Computed values

With PBEsol, we obtain for ReNaF6 [Fm-3m] a cell length a of 8.363 Å, a density ρ of 3.670 g cm⁻³ and an average nearest-neighbor distance of 1.949 Å. As measured, it has a = 8.18 Å (powder X-ray diffraction).
With r2SCAN, we obtain for NbBa2O4 [I4/mmm] a cell length a of 4.107 Å, a unit cell dimension c of 13.36 Å, a density ρ of 6.361 g cm⁻³ and an average nearest-neighbor distance of 2.231 Å.
Calculations on CdB2GeO6 [R-3] with r2SCAN yield a cell length a of 4.707 Å, a unit cell dimension c of 15.24 Å, a density ρ of 5.158 g cm⁻³ and an average nearest-neighbor distance of 1.524 Å.
With r2SCAN, we obtain for C14H14I6Sn [Cc] a cell length a of 13.05 Å, a length of lattice vector b of 12.70 Å, a unit cell dimension c of 14.77 Å, a density ρ of 2.892 g cm⁻³, an average nearest-neighbor distance of 1.446 Å and a conventional unit cell angle β of 94.34 deg. In the lab, C14H14I6Sn (Cc) shows a = 13.016, c = 14.512 Å (300 K, powder diffraction, on the paper's own axes).
Calculations on Cu9Mn2Sb [P4/mmm] (external pressure of 1.5 GPa) with PBEsol yield a cell length a of 3.751 Å, a unit cell dimension c of 10.75 Å, a density ρ of 8.821 g cm⁻³, an average nearest-neighbor distance of 2.553 Å, a shortest Mn–neighbor distance in the first coordination shell of 2.529 Å and a largest Mn–ligand distance in the first coordination shell of 2.653 Å.
With PBEsol, we obtain for Mn2Ge [P63/mmc] (uniaxial [0001] strain of -1%) a cell length a of 4.119 Å, a unit cell dimension c of 4.937 Å, a density ρ of 8.357 g cm⁻³, an average nearest-neighbor distance of 2.408 Å, a shortest Ge–neighbor distance in the first coordination shell of 2.378 Å and a largest Ge–ligand distance in the first coordination shell of 2.679 Å.
Calculations on Ga2CaSr2As4 [C2/m] with r2SCAN yield a cell length a of 15.67 Å, a length of lattice vector b of 4.114 Å, a unit cell dimension c of 7.478 Å, a density ρ of 4.764 g cm⁻³, an average nearest-neighbor distance of 2.675 Å and a conventional unit cell angle β of 108.9 deg.
With HSE06, we obtain for hexagonal SrNiO3 [P63/mmc] (+1.6% biaxial strain in the (11-20) plane) a cell length a of 5.439 Å, a unit cell dimension c of 4.808 Å, a density ρ of 5.303 g cm⁻³, an average nearest-neighbor distance of 2.018 Å, a shortest Ni–neighbor distance in the first coordination shell of 1.854 Å and a largest Ni–ligand distance in the first coordination shell of 1.855 Å. Measurements on unstrained SrNiO3 (P63/mmc) find a = 5.355, c = 4.86 Å.